DFT results

[PBE+D3(BJ)] ordered In0.5Ga0.25Al0.25O (P-3m1, no. 164): enthalpy of formation = -1.83 eV per atom
[rev-vdW-DF2] NiFeSe2 (P-4m2, no. 115) (remark: not the ground state): enthalpy of formation = -0.25 eV per atom
[PET-OMAD-S (machine-learned potential)] Hf3TiO8 (Pmm2): V/N = 10.6 Å3/atom
[LDA] CdS (P6_3mc, no. 186), +3.6% shear strain between [11-20] and [1-100]: effective mass of electrons = 0.08 m0 [expt.: unstrained CdS (wurtzite, P63mc): electron mass = 0.21 m_e (300 K)]
[MACE-MPA-0 (machine-learned potential)] SrAgAs (P6_3/mmc, no. 194): stiffness matrix element C44 = 27.11 GPa, VRH Poisson's ratio = 0.244, polycrystalline longitudinal sound velocity = 3.877 km/s, speed of sound (shear waves, polycrystal) = 2.257 km/s, Debye temperature from elastic wave velocities = 253.3 K [expt.: Debye temperature = 220 K (single crystal, calorimetric, low-temperature Cp/T fit with T^3 and T^5 terms)]
[HSE06] PbZnO2 (Pmma): computed direct band gap = 2.069 eV
[PBEsol] ZrSi (Cmmm, no. 65): enthalpy of formation = -0.64 eV per atom [expt.: ZrSi (FeB type, Pnma): formation enthalpy = -37 kcal/mol (298 K)]
[AM05] tetragonal PbTiO3 (P4mm, no. 99) (remark: doubtful: it relaxed to a cell whose proportions differ from the given one's by over 8%): V/N = 13.2 Å3/atom [expt.: volume = 12.68 Å³/atom (298 K, diffraction)]
[rev-vdW-DF2] Ti2NbN3 (Pmmm, no. 47): DOS within ~0.4 eV of EF = 0.440 states/eV per atom
[PBE] SiC (P63/mmc), -2% uniaxial strain along [11-20]: V/N = 8.4 Å3/atom [expt.: unstrained SiC (24-layer polytype, R3m): volume = 10.37 Å³/atom (diffraction)]
[rVV10] BiTeCl (P6_3mc, no. 186), +0.75% uniaxial strain along [0001]: effective mass of electrons = 0.19 m0 [expt.: BiTeCl (P63mc): electron mass = 0.191 m_e (doped, in the basal plane, Shubnikov-de Haas oscillations)]
[PET-OMat-S (machine-learned potential)] B2 NiMn, at 5 GPa: V/N = 12.0 Å3/atom [expt.: NiMn (Pm-3m) at ambient pressure: volume = 13.23 Å³/atom (diffraction)]